DFT results

monoclinic Li₈H₆O₆BrCl (Pm, #6) / HSE06@PBE / calculated band gap: 6.26 eV
rhombohedral Sb₂Se₂Te (R3m, #160), freestanding sheet, 2L / HSE06@PBE / calculated band gap: 0.56 eV
Al2NP (P3m1), (11-20) surface, 6.9 Å film / HSE / calculated band gap: 2.48 eV
tungstenite (WS₂) (P6₃/mmc, #194), freestanding sheet, 3L / HSE06@PBE / calculated band gap: 1.74 eV [lab value: WS2 (monolayer, P63/mmc): optical gap 2.0 eV (monolayer, film, photoluminescence)]
monoclinic Ga₃In₂As₅ (C2, #5) / HSE06+D3(BJ) / calculated band gap: 0.94 eV [lab value: Ga0.6In0.4As (alloy, F-43m): band gap 0.9 eV (polycrystal, direct, n-type, extrapolated to 0 K, optical absorption)]
trigonal CoLuTeSe (P3m1, #156) / DFT-LDA / calculated band gap: 0.00 eV
tetragonal VAlO₄ (I-4m2, #119) / HSE / calculated band gap: 1.63 eV
hexagonal BN (P-6m2, #187) / HSE06@PBE / calculated band gap: 5.68 eV [lab value: optical gap 6.04 eV (deep-UV cryogenic micro-photoluminescence of the exciton)]
tetragonal SiS₂ (I-42d, #122), (1 1 0) surface, 13.4 Å slab / GGA-PBE / calculated band gap: 2.46 eV
RuWO₄, (100) slab, ~10 Å thick ({110} of the parent tetragonal lattice), outermost O replaced by S / HSE / calculated band gap: 0.00 eV
A-type La₂O₃, (0001) surface, 12.1 Å slab / HSE06@PBE / calculated band gap: 5.61 eV [lab value: bulk La2O3 (P-3m1): band gap 6.0 eV (indirect, approximate)]
MgGeN2 (P3m1), (11-20) surface, 6.5 Å film / HSE06@PBE / calculated band gap: 2.15 eV [lab value: MgGeN2 (Pna21): band gap 4.28 eV (film, optical transmittance)]
orthorhombic SnSiO₄ (Pmn2₁, #31), (1 0 0) surface, 5.9 Å slab / HSE06@PBE / calculated band gap: 3.11 eV
RbLiO (P63/mmc), (11-20) surface, 6.8 Å film / HSE06@PBE / calculated band gap: 2.25 eV
tetragonal Al₃Co (P4/mmm, #123), (1 1 0) surface, 3.9 Å slab / GGA-PBEsol / calculated band gap: 0.00 eV
Ca3BN3 (P4/mmm), (110) surface, 10.1 Å film / HSE06@PBE / calculated band gap: 1.77 eV
GaInO₃ II, (10-10) surface, 8.6 Å slab / GGA-PBEsol / calculated band gap: 1.15 eV [lab value: bulk GaInO3 (β-Ga2O3 type, C2/m): band gap 3.3 eV (approximate)]
NaLaZn3CdP4 (Pm) / HSE06@PBE / calculated band gap: 1.15 eV
zinc-blende SiSn, (1 1 0) surface, 6.4 Å film with H-terminated surfaces / HSE06@PBE / calculated band gap: 2.03 eV
w-AlN, (11-20) surface, 4.7 Å slab / HSE06@PBE / calculated band gap: 3.23 eV [lab value: bulk AlN (adamantine, P63mc): band gap 6.2 eV (300 K)]
LaYCl6 (P-6) / GGA-PBE / calculated band gap: 4.12 eV
Rh2O3(II)-type In₂O₃ / HSE06@PBE / calculated band gap: 2.16 eV [lab value: In2O3 (Ia-3): band gap 2.8 eV (indirect)]
tetragonal Ni₂YSi₂ (I4/mmm, #139), (1 0 0) surface, 7.9 Å slab / LDA (VWN) / calculated band gap: 0.00 eV
monoclinic In₂Al₂BP₅ (Cm, #8), (0 1 0) surface, 7.7 Å slab / HSE06@PBE / calculated band gap: 1.97 eV